{"formula": "BaCaSnBi", "sg": "Pmmm", "xc": "MS-B86bl", "calculated band gap [eV]": 0.0}
{"formula": "indium aluminum phosphide InAl2P3", "sg": "P3m1, #156", "case": "at 2 GPa", "xc": "WC", "calculated band gap [eV]": 1.1}
{"formula": "ScCuIn", "sg": "P63/mmc", "xc": "AM05", "calculated band gap [eV]": 0.0}
{"formula": "HfTiCN", "sg": "I41md, #109", "case": "on the lattice of HfZrCN", "xc": "HISS", "calculated band gap [eV]": 0.0}
{"formula": "MgHgSn2AsP3", "sg": "P1", "xc": "hybrid DFT (HSE06)", "calculated band gap [eV]": 1.1}
{"formula": "Cd2Mg4S3Se3", "sg": "P3m1", "xc": "DFT (PBEsol)", "calculated band gap [eV]": 1.5}
{"formula": "AuF2 (gold difluoride)", "sg": "Cmce, #64", "xc": "optB88-vdW", "calculated band gap [eV]": 0.0}
{"formula": "tin platinum oxide SnPtO4", "sg": "I41md, #109", "xc": "hybrid DFT (HSE06)", "calculated band gap [eV]": 2.7}
{"formula": "ordered GaAs0.75Sb0.25", "sg": "Amm2, #38", "case": "on the lattice of In4As3Sb", "xc": "DFT (LDA)", "calculated band gap [eV]": 0.0, "observed": "GaAs0.75Sb0.25 (alloy, F-43m): band gap = 1.08 eV (film, 300 K, photoemission)"}
{"formula": "Zr2Nb2CB3", "sg": "Cmmm, #65", "xc": "HSEsol", "calculated band gap [eV]": 0.0}
{"formula": "Ba2SrCu6Al3", "sg": "C2/m", "xc": "HISS+SOC", "calculated band gap [eV]": 0.0}
{"formula": "Mg4Si3GeN8", "sg": "P1, #1", "xc": "HSEsol", "calculated band gap [eV]": 5.1}
{"formula": "NiYScSiO6", "sg": "R3, #146", "xc": "PBEsol+U", "calculated band gap [eV]": 4.1}
{"formula": "Mg2HgCd3S3Te3", "sg": "P31m, #157", "xc": "r²SCANh", "calculated band gap [eV]": 1.3}
{"formula": "LiO", "sg": "P42/mnm", "case": "at 6 GPa", "xc": "RS-DDH", "calculated band gap [eV]": 7.8, "observed": "LiO (P63/mmc) at ambient pressure: optical gap = 3.0 eV (powder, 295 K, UV/Vis diffuse reflectance)"}
{"formula": "tin tantalum niobium oxide SnTaNbO6", "sg": "Cm, #8", "case": "+0.5% biaxial strain in the (001) plane", "xc": "DFT (r2SCAN)", "calculated band gap [eV]": 2.4}
{"formula": "Zr3SiC", "sg": "Pm-3m, #221", "xc": "AM05", "calculated band gap [eV]": 0.0}
{"formula": "MgInCu3Ag", "sg": "R3m", "xc": "HSE12s", "calculated band gap [eV]": 0.0}
{"formula": "ordered Ge0.125Si0.875", "sg": "Pmm2, #25", "case": "+1% uniaxial strain along [001]", "xc": "GFN1-xTB (tight binding)", "calculated band gap [eV]": 0.3}
{"formula": "La3AsO6", "sg": "R-3", "xc": "DFT (PBEsol)", "calculated band gap [eV]": 2.7}
{"formula": "ScVO4", "sg": "Cmcm", "xc": "hybrid DFT (HSE06)", "calculated band gap [eV]": 4.6, "observed": "ScVO4 (I41/amd): optical gap = 3.49 eV (77 K, lowest band of the luminescence excitation spectrum)"}
{"formula": "copper zinc antimonide CuZnSb", "sg": "Cmcm, #63", "case": "on the lattice of CuZnBi", "xc": "HISS+SOC", "calculated band gap [eV]": 0.0}
{"formula": "scandium indium aluminum nitride Sc2InAlN4", "sg": "R-3m, #166", "case": "-1.5% biaxial strain in the (0001) plane", "xc": "DD-r²SCANH", "calculated band gap [eV]": 2.6}
{"formula": "Pt-Pd-In compound PtPdIn", "sg": "C2/m, #12", "case": "+5.4% shear strain between [010] and [001]", "xc": "hybrid DFT (HSE06)", "calculated band gap [eV]": 0.0}
{"formula": "Cu-Sn compound Cu5Sn", "sg": "F-43m, #216", "xc": "DFT (LDA)", "calculated band gap [eV]": 0.0, "observed": "Cu5Sn (phase not stated): band gap = 0 eV (metallic, no gap)"}
{"formula": "CaGeN", "sg": "P4/nmm", "case": "+3% uniaxial strain along [001], other dimensions held", "xc": "SCAN", "calculated band gap [eV]": 0.0}
{"formula": "Na2LiInBr2Cl4", "sg": "P1, #1", "xc": "hybrid DFT (HSE06)", "calculated band gap [eV]": 4.6}
{"formula": "In2Ga4NP4As", "sg": "P1, #1", "case": "+1% biaxial strain in the (100) plane, other dimensions held", "xc": "r²SCAN+rVV10", "calculated band gap [eV]": 0.5}
{"formula": "SrZn2Cl4F2", "sg": "C2/m, #12", "xc": "PBEsol+D3", "calculated band gap [eV]": 3.8}
{"formula": "calcium titanium nitride CaTiN2", "sg": "Pmmn, #59", "xc": "DFT (r2SCAN)", "calculated band gap [eV]": 1.1}
{"formula": "MgSe (magnesium selenide)", "sg": "P42/mnm, #136", "case": "+1.12% shear strain between [001] and [110]", "xc": "DFT (PBEsol)", "calculated band gap [eV]": 2.5, "observed": "unstrained MgSe (zinc blende, F-43m): band gap = 4.05 eV (300 K)"}
{"formula": "Na2Ag3F4Br", "sg": "Cm, #8", "xc": "hybrid DFT (HSE06)", "calculated band gap [eV]": 2.5}